## CaBi2Pb (space group P4/mmm, tetragonal), uniaxially strained by -0.5% along [100]
SevenNet-l3i5 (machine-learned potential) results
mean atomic volume: 31.3 A^3/atom

## bcc indium metal, under 1 GPa pressure
PET-OMAD-S (machine-learned potential) results
mean atomic volume: 25.2 A^3/atom
expt.: In (I4/mmm) at ambient pressure: volume 26.14 Å³/atom (diffraction)